Computed values

- SrCaAsCl (R-3m): HSE06 calculated electronic band gap 1.8 eV
- La2CuAlO6 (R-3): r2SCAN calculated electronic band gap 1.1 eV
- Hg₃Tl₂Se₄ (C2/c): HSE06 calculated electronic band gap 1.8 eV; vs measured: optical gap 1.57 eV (at an unstated temperature)
- MgK₂H₄ (I4/mmm): HSE06 calculated electronic band gap 4.5 eV